chalcopyrite CuBSe2 (space group I-42d), +1.5% uniaxial strain along [110] / DFT (PBEsol) / volume: 16.7 Å3/atom
Al$_{2}$As$_{3}$In$_{2}$Sb (space group Pmm2) / DFT (PBEsol) / volume: 26.8 Å3/atom
Au$_{2}$CS$_{3}$ (space group P2$_{1}$/m) / vdW-DF2 (remark: doubtful: it relaxed to a cell whose proportions differ from the given one's by over 8%) / volume: 24.2 Å3/atom
BaNi$_{2}$P$_{2}$ (space group I4/mmm), ε$_{biax}$ = +2.4% in the (001) plane / HSE06 hybrid DFT / volume: 19.1 Å3/atom
CdN$_{2}$Si (space group I$\bar{4}$2d) / r2SCAN meta-GGA / volume: 11.8 Å3/atom
As$_{2}$CaMn$_{2}$ (space group P$\bar{3}$m1), ε$_{biax}$ = +1% in the (0001) plane / r2SCAN meta-GGA (remark: not the ground state) / volume: 22.8 Å3/atom
Au$_{2}$HfPt (space group P4/mmm) / BEEF-vdW / volume: 18.4 Å3/atom
CSe$_{2}$Ta$_{2}$ (space group C2/m) / BEEF-vdW / volume: 18.6 Å3/atom
InLiPtTi (space group F$\bar{4}$3m) / DFT-LDA / volume: 15.1 Å3/atom
Ga1 P1 S2 Y4 (space group P2/m) / HISS+SOC / volume: 22.7 Å3/atom
chalcopyrite As$_{2}$GeZn, -3% uniaxial deformation along [100] / PBEsol+D3(BJ) / volume: 21.6 Å3/atom [observed: unstrained As2GeZn (I-42d): volume = 22.40 Å³/atom (diffraction)]
AgCa$_{2}$CuS$_{4}$ (space group C2/m) / r2SCAN0+SOC / volume: 21.0 Å3/atom
Co$_{3}$Ni$_{2}$ (space group I4/mmm) / EAM (force field) / volume: 11.1 Å3/atom
Sr2CrNbO6 (space group C2/m), +2% uniaxial strain along [010] / DFT (PBEsol) (remark: not the ground state) / volume: 12.1 Å3/atom
KMgRbSe$_{4}$Zn$_{2}$ (space group Cm) / DFT-LDA / volume: 24.1 Å3/atom
ordered Ge$_{0.75}$Si$_{0.25}$ (space group P$\bar{4}$m2) / PET-OMAD-S (machine-learned potential) / volume: 22.0 Å3/atom
AlAsGa$_{2}$P$_{2}$ (space group P3m1), ε$_{biax}$ = +2.4% in the (0001) plane / GFN1-xTB (tight binding) / volume: 23.1 Å3/atom
LaIr2B2N (space group I4/mmm), -0.8% uniaxial strain along [001] / DFT-LDA / volume: 12.4 Å3/atom
rutile SnO2 (space group P42/mnm) / SevenNet-l3i5 (machine-learned potential) / volume: 12.6 Å3/atom [observed: volume = 11.92 Å³/atom (diffraction)]
GaS$_{2}$ (space group P1) / DFT (PBEsol) / volume: 21.6 Å3/atom
C$_{6}$HfNb$_{3}$Ta$_{2}$ (space group P3m1) / DFT (PBEsol) / volume: 11.2 Å3/atom
Co$_{4}$Ni (space group Immm), ε$_{biax}$ = +1.2% in the (100) plane / DFT (PBEsol) / volume: 10.6 Å3/atom
BaF$_{6}$Ti (space group R$\bar{3}$m), +2.4% uniaxial deformation along [11$\bar{2}$0] / PET-OMat-S (machine-learned potential) / volume: 15.2 Å3/atom
Mg$_{4}$S$_{4}$SeTeZn$_{2}$ (space group Cm) / HSE06 hybrid DFT / volume: 23.8 Å3/atom